DFT results

Q: What does mBEEF give for LaZnGa2 (P4/mmm)?
A: The heat of formation is -0.38 eV atom⁻¹.

Q: What does r2SCAN meta-GGA give for tetragonal ordered In2Sb0.5P0.5Bi (I-4) ((001) plane strained biaxially by +2%)?
A: The mean atomic volume is 34.6 Å3/atom.

Task: estimate the HSE06 hybrid DFT result for rhombohedral AuYO2 (R-3m).
Answer: computed E_g^dir 3.669 eV

Q: What does DFT (PBEsol) give for ScAlN2 (P-4m2) (at 2 GPa)?
A: The lowest optical-branch frequency at the BZ center (negative for an imaginary mode) is 268.1 cm⁻¹, the mean κ_lat (T = 300 K) is 85.27 W/(m·K), the phonon thermal conductivity κ_ph in the plane normal to c at 300 K is 100.0 W/(m·K), the lattice thermal conductivity parallel to c (300 K) is 55.77 W/(m·K) and the mean phonon thermal conductivity κ_ph at 300 K, excluding phonon-isotope scattering is 85.34 W/(m·K).

Task: estimate the MACE-MPA-0 (machine-learned potential) result for cubic Cs2SiH6 (Fm-3m).
Answer: arithmetic mean of the Voigt and Reuss shear moduli 6.89 GPa, E_VRH 18.74 GPa, c11 31.15 GPa, c12 17.55 GPa, c44 6.96 GPa and Poisson's ratio (Voigt–Reuss–Hill average) 0.359

Q: What does DFT-LDA give for tetragonal ordered In2Sn0.5Ge0.5S (I-4)?
A: The mean atomic volume is 28.1 Å3/atom.

Q: What does DFT (PBEsol) give for cubic TlMg3N (Pm-3m)?
A: The mean atomic volume is 16.5 Å3/atom.

Q: What does SG4 give for Zn2Sn2As3Sb (C2) (-1.6% biaxial strain in the (001) plane)?
A: The lowest optical-branch frequency at the BZ center (negative for an imaginary mode) is 44.91 cm⁻¹.

Task: estimate the HSE06 hybrid DFT result for orthorhombic AuRbO2 (Cmcm).
Answer: mean atomic volume 22.1 Å3/atom
Experiment gives AuRbO2 (Cmcm) a volume of 20.89 Å³/atom (diffraction).

Q: What does PBEsol0 give for monoclinic ordered BeZn1.5Cd0.5SeTe2 (C2) (uniaxial strain ε = +1% along [100])?
A: The computed E_g^dir is 2.655 eV.

Q: What does BEEF-vdW give for TiSe2Br2 (C2/m) (remark: without LO-TO splitting)?
A: The highest optical phonon frequency at Γ is 331 cm⁻¹.

Q: What does HSE06 hybrid DFT give for orthorhombic Y2S2Te (Immm)?
A: The mean atomic volume is 30.1 Å3/atom.

Q: What does r2SCAN meta-GGA give for AuAlSe2 (P42/m)?
A: The bulk modulus K is 13 GPa.

Task: estimate the optB88-vdW result for rhombohedral tin telluride (R-3m) ((0001) plane strained biaxially by +0.75%).
Answer: lowest optical-branch frequency at the BZ center (negative for an imaginary mode) 39.34 cm⁻¹

Q: What does r2SCAN meta-GGA give for monoclinic ordered Pd2In0.5Ga0.5Al2 (C2/m) (uniaxial strain ε = -2% along [001]) (remark: without LO-TO splitting)?
A: The highest optical phonon frequency at Γ is 336 cm⁻¹.

Q: What does PET-MAD-S 1.6 (machine-learned potential) give for monoclinic GaK2Cs2I5 (C2)?
A: The maximum phonon frequency at Γ (simulation cell) is 103.2 cm⁻¹ and the formation energy referenced to the I4 phases of K4GaI5 and Cs4GaI5 is 14.96 meV atom⁻¹.

Q: What does MACE-MPA-0 (machine-learned potential) give for cubic AuScMg2 (F-43m)?
A: The arithmetic mean of the Voigt and Reuss shear moduli is 31.93 GPa, the E_VRH is 83.09 GPa, the c11 is 89.34 GPa, the c12 is 59.74 GPa, the c44 is 53.08 GPa and the Poisson's ratio (Voigt–Reuss–Hill average) is 0.301.

Q: What does r2SCAN meta-GGA give for trigonal Sn2HfO6 (P-31m) (remark: without LO-TO splitting)?
A: The highest optical phonon frequency at Γ is 725 cm⁻¹.

Task: estimate the AM05 result for orthorhombic Mn3V6TiHf2 (Immm) (remark: doubtful: it includes the strain energy of another functional's geometry).
Answer: heat of formation -0.08 eV atom⁻¹

Q: What does B3PW91 give for rhombohedral CdSrO2 (R-3m)?
A: The computed band-gap energy is 3.41 eV.

Task: estimate the DFT (PBEsol) result for hexagonal In3Ir2Sc3 (P-62m).
Answer: lowest optical-branch frequency at the BZ center (negative for an imaginary mode) 79.26 cm⁻¹, phonon-limited basal-plane resistivity at 300 K 30.06 micro-ohm cm, e-ph resistivity at 300 K (I ∥ c) 17.16 micro-ohm cm, λ_e-ph 0.437 and electron mean free path at 300 K 5.692 nm

Task: estimate the PET-OMat-S (machine-learned potential) result for orthorhombic ordered SrLaNa0.5Li0.5SSe2 (Amm2).
Answer: arithmetic mean of the Voigt and Reuss shear moduli 11.54 GPa, E_VRH 31.51 GPa, maximum phonon frequency at Γ (simulation cell) 397.6 cm⁻¹, Poisson's ratio (Voigt–Reuss–Hill average) 0.365, longitudinal wave velocity of the polycrystalline aggregate 3.513 km/s and isotropic aggregate V_S 1.619 km/s

Q: What does SG4 give for tetragonal AuPt (P4/nmm)?
A: The resistivity–mean free path product in the basal plane is 6.894 10⁻¹⁶ Ω m² and the ρ × λ parallel to the c axis is 10.78 10⁻¹⁶ Ω m².

Task: estimate the DFT (PBEsol) result for tetragonal ordered Ge0.25Si0.75 (P-4m2) (pressurized to 3 GPa).
Answer: lowest optical-branch frequency at the BZ center (negative for an imaginary mode) 102.8 cm⁻¹